| compound | space group | case | experiment | theory | remark | result |
|---|---|---|---|---|---|---|
| rock-salt TiN | Fm-3m | O substituting for N, 1 in 16 | - | PBE | - | density of states within about 0.4 eV of the Fermi level 0.423 states/eV per atom |
| In₂GaP₂As | Imm2 | (010) surface plane, 12.3 Å thick film | - | PBE | - | electron affinity 4.01 eV |
| Cr₃AlO₄Cl₄ | - | point defect V_O× (next to 4 Cr) in a sheet, 24 atoms per supercell | - | PBE | doubtful | ionization energy 5.74 eV |
| ordered ScAuSn₀.₅Ge₀.₅ | P4̄m2 | point defect Mn_Sc (site 2 of 2), substituted fraction x = 1/8 | - | r²SCAN+rVV10 | doubtful: it includes the strain energy of another functional's geometry | substitution energy 2.22 eV |
| TaWSe₂Te₂ | P3m1 | point defect Br_Se (next to 3 Ta), +2% biaxial strain in the (0001) plane, 1/8 doping | - | rev-vdW-DF2 | - | substitution energy -0.55 eV |
| Y2Ni2BiSb | R3m | (11-20) surface, 4.5 Å film | - | PBEsol | - | surface energy 1.26 J/m2 |
| AgCuAl₂ | R3m | (112̄0) surface plane, 8.6 Å thick film | - | PBEsol | - | work function 3.93 eV |
| WSiC2 | P3m1 | neutral W vacancy (site 2 of 2), 32-atom cell, from the pure elements | - | PET-MAD-S 1.6 (machine-learned potential) | - | formation energy 2.48 eV |
| Ba₃Ti₂O₇ | Fmm2 | point defect H_O (site 3 of 3), substituted fraction x = 1/14 | - | r2SCAN | - | lattice constant a 5.677 Å; lattice constant b 21.41 Å; lattice constant c 5.679 Å; mean distance from the doped site to its 2 nearest neighbours 2.175 Å; change in volume per atom 0.091 % |
| ordered In₀.₅Ga₀.₅P₀.₅As₀.₅ | C222 | point defect In_Ga×, (110) biaxial strain ε = -2.4% (indexed on the ordered crystal's axes), 32 atoms per cell, elemental reference states | - | PET-OMat-S (machine-learned potential) | - | formation energy 0.37 eV |
| WMoS2Te2 | P3m1 | Se substituting for S (next to 3 W), 1 in 8 | - | PBE+D3(BJ) | - | lattice constant a 3.327 Å; lattice constant c 12.87 Å; mean distance from the doped site to its 3 nearest neighbours 2.545 Å; change in volume per atom 1.059 % |
| NbVO5 | Pmn21 | - | - | PET-MAD-S 1.6+D3(BJ) (machine-learned potential) | - | volume 13.0 Å³/atom |
| ordered Hf₀.₇₅Ti₀.₂₅S₂ | P2/m | sheet, 1L | - | r²SCAN+D3(BJ) | - | calculated smallest direct gap 0.947 eV |
| theta-Al₂Cu | - | (100) surface plane, 11.9 Å thick film | - | LDA | - | work function 4.56 eV |
| 1T-SnSe₂ | - | sheet, 4-layer-thick film | SnSe2 (P-3m1): electron affinity = 5.18 eV (n-type) | PBE+D3 | doubtful: the cell may not be fully relaxed | electron affinity 5.41 eV |
| Ga₂NP | P3m1 | (112̄0) surface plane, 3.6 Å thick film | - | PBE | - | ionization energy 5.43 eV |
| SiGe | P63/mmc | - | Si0.5Ge0.5 (alloy, amorphous): optical gap = 1.45 eV (film, hydrogenated a-Si,Ge:H, about 50 at.% Ge, glow discharge, Tauc plot) | HSE06@PBE | - | calculated widest gap near the Fermi level 0.972 eV; calculated gap between filled and empty levels 0.972 eV |
| PbCd₄S₅ | C2/m | (010) surface plane, 7.8 Å thick film | - | PBE0@PBE | - | ionization energy 5.89 eV |
| HfSnSi₂O₈ | I4̄m2 | - | - | revPBE | - | calculated widest gap near the Fermi level 2.491 eV; calculated gap between filled and empty levels 2.491 eV |
| Cd5MgS5Se | P31m | - | - | CHGNet 0.3.0 (machine-learned potential) | - | volume 26.3 Å³/atom |
| MgAg₂ | Immm | - | - | PET-OMAD-S (machine-learned potential) | - | bulk modulus 82 GPa |
| Si2N2O | Cmc21 | - | a = 8.871, b = 5.491, c = 4.85 Å (diffraction, on the paper's own axes), density = 2.81 g/cm³ (orthorhombic, theoretical (full) density) | PBE | - | lattice constant a 8.998 Å; lattice constant b 5.560 Å; lattice constant c 4.909 Å; density 2.709 g/cm³; mean distance to the nearest neighbour 1.685 Å; shortest distance between two atoms 1.649 Å |
| SnSSe | P2/m | sheet, 3 layers | - | optB88-vdW | - | ionization energy 6.31 eV |
| ordered InP₀.₅As₀.₅ | Pm | point defect V_As× (site 3 of 3), 24 atoms per supercell | - | PBE+D3(BJ) | - | calculated gap between filled and empty levels 0.000 eV |
| hcp Zn | P63/mmc | (0001) surface, 12.4 Å film | - | PBE | - | mean distance to the nearest neighbour 2.633 Å; distance between the film's outermost nuclei 10.17 Å; shortest distance between two atoms 2.633 Å |
| SnTe₂ | Pa3̄ | point defect As_Te, substituted fraction x = 1/16 | - | PBEsol | - | lattice constant a 7.398 Å; mean distance from the doped site to its 4 nearest neighbours 2.785 Å; change in volume per atom -2.903 % |
| D019 Mg₀.₇₅Cd₀.₂₅ | - | (0001) surface plane, 7.7 Å thick film | - | MACE-MPA-0 (machine-learned potential) | - | surface energy 0.55 J/m2 |
| TiNiSi₂ | P4/mmm | point defect Sc_Ti, substituted fraction x = 1/8 | - | PBEsol | - | density of states within about 0.4 eV of the Fermi level 0.502 states/eV per atom |
| ordered Mg₀.₂₅Zn₀.₇₅S₀.₂₅Se₀.₇₅ | Pm | point defect Al_Zn (site 5 of 6), substituted fraction x = 1/12 | - | LDA | - | calculated widest gap near the Fermi level 1.515 eV; calculated gap between filled and empty levels 0.000 eV |
| SrPbSiGeO6 | Pmmm | - | - | revTPSS | doubtful: it includes the strain energy of another functional's geometry | formation energy -2.14 eV/atom |
| Ga₂AlAsSb₂ | P3m1 | (112̄0) surface plane, 6.5 Å thick film | - | PBE | - | ionization energy 4.86 eV |
| Ge3Sn3N8 | P-6 | - | - | rev-vdW-DF2 | - | mean electron effective mass 0.16 m_e |